GaVO4 (Cmcm) by DD-RSH-CAM -> calculated VBM–CBM gap 6.4 eV
intermetallic Ni2PdAgIn2 (Amm2, #38) by PBEsol -> calculated VBM–CBM gap 0.0 eV
cubic quadruple perovskite CaMn7O12 by HSE06 (remark: not the ground state) -> calculated VBM–CBM gap 0.0 eV
ordered Ta0.25Nb0.75B (Pm-3m, #221), under uniaxial strain of +1.6% in the [110] direction by HSE06 -> calculated VBM–CBM gap 0.0 eV
intermetallic VAu3 (I4/mmm, #139) by HSEsol (remark: not the ground state) -> calculated VBM–CBM gap 0.0 eV
CdBiAsO5 (P-1), +3% biaxial strain in the (001) plane, other dimensions held by SG4 -> calculated VBM–CBM gap 3.1 eV
cesium scandium oxide CsScO2 (R-3m, #166) by r2SCAN0 -> calculated VBM–CBM gap 4.7 eV
TaNb3AsP3 (Cm, #8) by LDA -> calculated VBM–CBM gap 0.0 eV
iridium germanide Ir3Ge (Pm-3m, #221), in the unit cell of Ni3Ge by HISS -> calculated VBM–CBM gap 0.0 eV
Na3Cu3P2Se2S6 (P1, #1) by optB88-vdW -> calculated VBM–CBM gap 1.7 eV
gadolinium yttrium oxide GdYO4 (Cm, #8), in the unit cell of LuYO4 by r²SCAN -> calculated VBM–CBM gap 4.1 eV
InAl6As3Sb4 (R3m) by HSE06 -> calculated VBM–CBM gap 0.6 eV
TiSnS2Se2 (P-3m1) by PBE0 -> calculated VBM–CBM gap 1.5 eV
FeGe2F6 (P-1, #2), -3% (001) biaxial strain, out-of-plane dimension fixed by HSE06 -> calculated VBM–CBM gap 3.1 eV
intermetallic LiNbIrAl (P4_2/mmc, #131) by r²SCAN -> calculated VBM–CBM gap 0.0 eV
Ba2BiPO6 (Fm-3m, #225) by HSE06 -> calculated VBM–CBM gap 3.9 eV
Ti2TaCo (Ama2), on the lattice of Ti2TaIr by HSE06 -> calculated VBM–CBM gap 0.0 eV
CdMoN2 (P63mc) by BLYP -> calculated VBM–CBM gap 0.0 eV
Ag2CaI4 (C2/m) by PBEsol -> calculated VBM–CBM gap 2.1 eV
Ga4GeSb2Te (Fmm2), I-42m order by MN15 -> calculated VBM–CBM gap 1.7 eV
cesium copper arsenide CsCuAs (C2/m, #12), -1.5% (100) biaxial strain, out-of-plane dimension fixed by HSE12s -> calculated VBM–CBM gap 0.0 eV
AgAl3P2Se2 (P-4m2, #115), in the unit cell of AgAl3As2Se2 by HSE06 -> calculated VBM–CBM gap 2.3 eV
GaAsS4 (I-4, #82), in the unit cell of InAsS4 by HSE06 -> calculated VBM–CBM gap 3.2 eV
2H-elemental silicon, [0001]–[1-100] shear strain: +2.25% by r²SCAN -> calculated VBM–CBM gap 0.6 eV; vs experimental value: unstrained Si (4-layer polytype, P63/mmc): band gap 1.2 eV (optical transmission)
monoclinic digallium trisulfide (Cc, #9), [001]–[010] shear strain: +3.38% by r²SCAN -> calculated VBM–CBM gap 2.3 eV; vs experimental value: unstrained Ga2S3 (monoclinic, Cc): band gap 3.05 eV (single crystal, 300 K, thermoreflectance)
CSe2 (Cmce) by optB88-vdW -> calculated VBM–CBM gap 1.8 eV
indium pyrosilicate (P2_1/m, #11), in the unit cell of Y2Si2O7 by EV93 -> calculated VBM–CBM gap 2.4 eV
intermetallic YRu2Cd3 (P6/mmm, #191), under an applied pressure of 20 GPa by r2SCAN+D3(BJ) -> calculated VBM–CBM gap 0.0 eV
niobium vanadium sulfide Nb3VS10 (Pm, #6) by HISS -> calculated VBM–CBM gap 1.8 eV
intermetallic Ta4VCo5 (P4/mmm, #123) by BEEF-vdW -> calculated VBM–CBM gap 0.0 eV
HfV2SiC4 (P3m1, #156), under an applied pressure of 4 GPa by r²SCAN -> calculated VBM–CBM gap 0.0 eV
Ti2FeIr2PdZnGa (I2_12_12_1, #24), under uniaxial strain of +2.4% in the [100] direction by HSE06 -> calculated VBM–CBM gap 0.0 eV